Simulation summary

Formula  Symmetry  experimental value  Functional  Atomic volume [Å³ per atom]
BaPd  P63/mmc  -  r2SCAN meta-GGA  31.1
In2AsTe  R-3m  -  r2SCAN meta-GGA  26.2
Cs2Rb6AuIn11  R-3c  -  r2SCAN meta-GGA  41.4
BiCuSe2  Fd-3m  -  r2SCAN+rVV10  22.0
Li3ScTa2Ir3Ga2As  Imm2  -  HSE06 hybrid DFT  14.5
Be3Ti4N6  R3m  -  r2SCAN meta-GGA  8.5
Nb2CuAl5  P4/mmm  -  r2SCAN meta-GGA  15.6
neodymium metaborate  C2/c  volume = 10.36 Å³/atom (diffraction)  r2SCAN meta-GGA  10.2